At the r2SCAN meta-GGA level, In2Al2PSb3 (P-4m2) (remark: without LO-TO splitting) shows a highest-frequency Γ mode without LO–TO splitting of 337 cm⁻¹.

At the PET-OMat-S (machine-learned potential) level, SrPbCu2P2 (P-3m1) (on the lattice of SrPbCu2As2) (remark: without LO-TO splitting) shows a highest-frequency Γ mode without LO–TO splitting of 199 cm⁻¹.

According to DFT (PBEsol), Ca2SF2 (P-3m1) (remark: without LO-TO splitting) has a highest-frequency Γ mode without LO–TO splitting of 325 cm⁻¹.

Measurements on unstrained SnS2 (P-3m1) find a highest zone-centre phonon of 339 cm⁻¹ (single crystal, room-temperature far-infrared reflectivity). At the r2SCAN+D3(BJ) level, 1T-tin disulfide (-3% uniaxial strain along [1-100]) (remark: without LO-TO splitting) shows a highest-frequency Γ mode without LO–TO splitting of 355 cm⁻¹.